1. K6TaNbSe16 in C2, -1% biaxial strain in the (001) plane: DFT-PBE volume 31 Å^3/atom
2. FePS$_3$ in C2/m, biaxial ε$_∥$ = +2.4%, (001) plane: optB88-vdW (remark: not the ground state) maximum spin magnetic moment on a single atom 3.305 μB, strain energy 10.13 meV per atom, half-trace of the in-plane stress tensor (compression negative) 3.345 GPa; vs observed: unstrained FePS3 (monoclinic layered, C2/m): ordered moment = 4.52 μB (single crystal, for Fe, 2 K, single-crystal neutron diffraction)
3. chalcopyrite ZnGeAs2 in I-42d, +3% biaxial strain in the (001) plane: HSE03 computed bandgap 0.5 eV; vs observed: unstrained ZnGeAs2 (I-42d): band gap = 1.15 eV
4. ScPb2TaO6 in Pmm2: HSEsol computed bandgap 3.4 eV